Simulation summary

## La2Ni16Ga (R3m), (12-32) surface
r2SCAN results
surface energy σ: 1.9 J/m^2

## tetragonal zirconia-structured ZrO$_{2}$(101) with a Pd(001) overlayer
r²SCAN+rVV10 results
interface spacing: 1.73 angstrom

## orthorhombic CaCl$_{2}$(010)/tetragonal LaCuOS(101) heterojunction, coincidence cell 2
r²SCAN+rVV10 with HSE06 band edges results
ΔE$_{v}$ (CaCl$_{2}$ relative to LaCuOS): -3.25 eV
ΔE$_{c}$ (CaCl$_{2}$ relative to LaCuOS): 0.938 eV

## hexagonal ZnO(11$\bar{2}$0)/tetragonal K$_{2}$HgO$_{2}$(001) heterojunction
r²SCAN+rVV10 with HSE06 band edges results
ΔE$_{v}$ (ZnO relative to K$_{2}$HgO$_{2}$): 0.874 eV
ΔE$_{c}$ (ZnO relative to K$_{2}$HgO$_{2}$): 0.109 eV

## rhombohedral Bi(0001)/face-centered cubic Au(111) junction
r²SCAN+rVV10 results
work of separation: 1.08 J/m^2
shortest nearest-neighbour distance across the interface: 2.79 angstrom
Φ(Bi) − Φ(Au): -1.29 eV

## trirutile Ta$_{2}$VO$_{6}$
r2SCAN results
largest site-resolved magnetic moment: 2.06 μ_B
magnetic polarization J: 0.00 T
energy of the lowest non-ferromagnetic order relative to the ferromagnetic state: -16 meV per magnetic atom

## Sr3Si2As4 (C2/c)
r²SCAN+rVV10 results
volume: 27 Å^3/atom
experiment: volume 26.78 Å³/atom (diffraction)

## P4/mmm K2PdCl4(100) on F-43m GaAs(111)A, fit 2
r²SCAN+rVV10 results
work of separation: 0.213 J/m^2
shortest nearest-neighbour distance across the interface: 3.11 angstrom
interface dipole potential: -1.55 eV

## zircon-type HfSiO$_{4}$(101)/t-HfO$_{2}$(100) heterojunction
r²SCAN+rVV10 with HSE06 band edges results
ΔE$_{v}$ (HfSiO$_{4}$ relative to HfO$_{2}$): -0.0326 eV
ΔE$_{c}$ (HfSiO$_{4}$ relative to HfO$_{2}$): 0.953 eV

## LaOCl on TiNBr
r²SCAN+rVV10 with HSE06 band edges results
ΔE$_{c}$ (LaOCl relative to TiNBr): 3.20 eV

## Ta$_{3}$Ag/a-SiO$_{2}$ stack
r²SCAN with HSE06 band edges results
remark: a learned potential made the glass; doubtful
Φ$_{Bp}$: 5.35 eV

## cubic ZnTe(110)/tetragonal CuAlSe$_{2}$(101) heterojunction
r²SCAN+rVV10 with HSE06 band edges results
ΔE$_{v}$ (ZnTe relative to CuAlSe$_{2}$): 0.330 eV
ΔE$_{c}$ (ZnTe relative to CuAlSe$_{2}$): 0.0538 eV